1. Sr6Al7O16F (I-42d), interstitial F: r²SCAN with HSE06 band edges (remark: further charges may be stable) zero-phonon transition energy for electron capture by the q = 0 defect 3.53 eV, structural relaxation energy after a defect of charge 0 captures an electron 2.26 eV, average phonon energy for electron capture in charge state 0 47 meV, lower bound on the Huang–Rhys factor S for electron capture in charge state 0 47.9, classical barrier height Eb for radiationless electron capture at defect charge 0 0.18 eV, Eem (radiative e⁻ capture, initial charge 0) 1.27 eV
2. α-trisilicon tetranitride, aluminum interstitial (Al_{i}): r²SCAN with HSE06 band edges number of unpaired electrons per defect of charge -3 0.00
3. distrontium stannate (Sr2SnO4) (Cmce), (010) slab, O-terminated, with Sr beneath: r2SCAN outward relaxation of surface O atoms relative to the slab center 0.01 Å
4. Cu2LaScSi2 (P-3m1), (0001) slab, Si-terminated, with Cu beneath and, on the other side, La-terminated, with Si beneath: r2SCAN surface energy γ̄ (mean of top and bottom surfaces) 1.53 J/m², mean tensile surface stress τ (in-plane average) 1.0 N/m
5. cuspidine-type Ga2O9Pr4, substitutional nitrogen impurity at the oxygen site (N_{O}), site 4e at 0.07 0.75 0.89, in the growth that favours it most: r²SCAN with HSE06 band edges defect formation energy at mid-gap 2.15 eV
6. BaCoO7P2 (P-1), (010) slab, CoO2-terminated, with O beneath, from the bulk band edges: HSE06 IP 7.10 eV
7. wurtzite zinc(II) oxide, substitutional hydrogen impurity at the oxygen site (H_{O}): HSE06 (remark: further charges may be stable) charge-state transition level (0/+) under the CBM 0.03 eV; vs experiment: ZnO (P63mc): defect level below the conduction band 30 meV, or 0.03 eV (single crystal, for H, shallow donor, temperature-dependent carrier concentration)
8. O6Sc3Y (Ia-3), neutral missing oxygen atom (v_{O}), O-rich: r2SCAN defect formation enthalpy ΔHf 6.94 eV
9. GaSb, Mn migration by the interstitial mechanism, zinc-blende, charge +2, unpaired electrons: 5: r2SCAN Em (3D) 0.41 eV
10. zincblende indium(III) antimonide, antimony self-interstitial (Sb_{i}): r²SCAN+rVV10 with HSE06 band edges charge-state transition level (0/+) referenced to the VBM 0.19 eV, charge-state transition level (0/+) under the CBM 0.18 eV
11. CaCuSe2TeY (Cmcm), substitutional zirconium impurity at the yttrium site (Zr_{Y}): r²SCAN+rVV10 with HSE06 band edges (remark: further charges may be stable) number of unpaired electrons per defect of charge +1 0.00, number of unpaired electrons per defect of charge 0 1
12. CrMnS4 (P2/m): r²SCAN+rVV10 volume 17.5 Å3/atom
13. Ba2ZnSi2O7 (C2/c), Li on Zn's site: r²SCAN with HSE06 band edges (remark: further charges may be stable) zero-phonon transition energy for electron capture by the q = 0 defect 4.39 eV, structural relaxation energy after a defect of charge 0 captures an electron 1.36 eV, average phonon energy for electron capture in charge state 0 68 meV, lower bound on the Huang–Rhys factor S for electron capture in charge state 0 19.8, classical barrier height Eb for radiationless electron capture at defect charge 0 1.70 eV, Eem (radiative e⁻ capture, initial charge 0) 3.03 eV
14. SrAl2S4 (Fddd), Si on Al's site, site 32h at 0.12 0.26 0.75: HSE06 (remark: further charges may be stable) charge-state transition level (−/+) referenced to the VBM 3.53 eV, charge-state transition level (−/+) under the CBM 1.28 eV, charge-state transition level (3−/−) referenced to the VBM 4.71 eV, charge-state transition level (3−/−) under the CBM 0.10 eV
15. F6PdZn (R-3), missing palladium atom (v_{Pd}): r²SCAN with HSE06 band edges (remark: further charges may be stable) number of unpaired electrons per defect of charge 0 4, number of unpaired electrons per defect of charge -3 1
16. rutile (titania), (101) slab, O-terminated, with Ti beneath: r2SCAN isotropic surface stress f (tensile positive) 0.4 N/m
17. strontium lanthanum gallate (SrLaGaO4) (I4mm), substitutional nitrogen impurity at the oxygen site (N_{O}), site 4b at 0 0.5 0.15: r²SCAN with HSE06 band edges (remark: further charges may be stable) number of unpaired electrons per defect of charge +3 0.00, number of unpaired electrons per defect of charge +2 1, number of unpaired electrons per defect of charge 0 1, number of unpaired electrons per defect of charge -1 0.00
18. O16Sr2Zr7 (R-3), missing oxygen atom (v_{O}), site 6c at 0 0 0.43: r²SCAN with HSE06 band edges (remark: further charges may be stable) emission linewidth at room temperature for hole capture by the 0 charge state 0.61 eV
19. Co3In2S2 (R-3m): r2SCAN volume 15.9 Å3/atom; vs experiment: volume 15.93 Å³/atom (diffraction)
20. Mg2P4SiSn (I-4), missing tin atom (v_{Sn}): HSE06 (remark: further charges may be stable) charge-state transition level (+/2+) referenced to the VBM 1.05 eV, charge-state transition level (+/2+) under the CBM 1.30 eV, charge-state transition level (0/+) referenced to the VBM 1.09 eV, charge-state transition level (0/+) under the CBM 1.26 eV, charge-state transition level (2−/0) referenced to the VBM 2.14 eV, charge-state transition level (2−/0) under the CBM 0.20 eV
21. paracelsian-type Ga2O8Si2Sr, substitutional phosphorus impurity at the silicon site (P_{Si}), site 4e at 0.45 0.7 0.06: r²SCAN with HSE06 band edges (remark: further charges may be stable) number of unpaired electrons per defect of charge +1 0.00, number of unpaired electrons per defect of charge 0 1
22. F6MgMnZn (P-31c), (10-12) slab, terminated by 2 F, with 2 F and MgZn beneath: r²SCAN+U energy of filled surface states above the top of the valence band 0.29 eV, isotropic surface stress f (tensile positive) 0.8 N/m
23. BeCd4S5 (I-4), substitutional lithium impurity at the cadmium site (Li_{Cd}): r²SCAN with HSE06 band edges (remark: further charges may be stable) charge-state transition level (−/+) referenced to the VBM 0.37 eV, charge-state transition level (−/+) under the CBM 2.22 eV
24. Bi2OSr4 (I4/mmm), (103) slab, terminated by half a layer of Sr, with Bi beneath, from the bulk band edges: HSE06 IP 2.19 eV
25. Ge0.111Sn0.889 (Fd-3m), randomly substituted solid solution: HSE06 calculated Eg^SOC 0.00 eV, calculated Eg bowing factor 1.73 eV
26. Al7GaO12 (R-3), substitutional magnesium impurity at the aluminum site (Mg_{Al}), site 18f at 0.0 0.5 0.15, in the growth that favours it most: r²SCAN with HSE06 band edges (remark: further charges may be stable) defect formation energy at mid-gap -0.01 eV
27. Fe5O7 (C2/m), (101) slab, O-terminated, with O, O and Fe beneath: r2SCAN specific surface energy 1.03 J/m²
28. CaFNSr (R3m), missing strontium atom (v_{Sr}): HSE06 charge-state transition level (3+/4+) referenced to the VBM 0.86 eV, charge-state transition level (3+/4+) under the CBM 1.99 eV, charge-state transition level (2−/+) referenced to the VBM 1.23 eV, charge-state transition level (2−/+) under the CBM 1.62 eV
29. 2H-tungsten(IV) selenide, antisite tungsten on the selenium sublattice (W_{Se}): HSE06 zero-phonon transition energy for electron capture by the q = +1 defect 0.86 eV, structural relaxation energy after a defect of charge +1 captures an electron 0.09 eV, average phonon energy for electron capture in charge state +1 19 meV, lower bound on the Huang–Rhys factor S for electron capture in charge state +1 4.7, classical barrier height Eb for radiationless electron capture at defect charge +1 1.64 eV, Eem (radiative e⁻ capture, initial charge +1) 0.77 eV
30. InPd2Tm2 (P4/mbm), neutral missing thulium atom (v_{Tm}), Tm-rich: r2SCAN defect formation enthalpy ΔHf 3.32 eV
31. 4H-carborundum, defect pair of antisite carbon on the silicon sublattice and a substitutional scandium impurity at the silicon site (C_{Si}–Sc_{Si}): HSE06 charge-state transition level (0/+) referenced to the VBM 0.22 eV, charge-state transition level (0/+) under the CBM 2.92 eV, charge-state transition level (−/0) referenced to the VBM 1.12 eV, charge-state transition level (−/0) under the CBM 2.02 eV
32. 3R-silver nickel oxide: r2SCAN volume 11.3 Å3/atom; vs experiment: volume 11.45 Å³/atom (diffraction)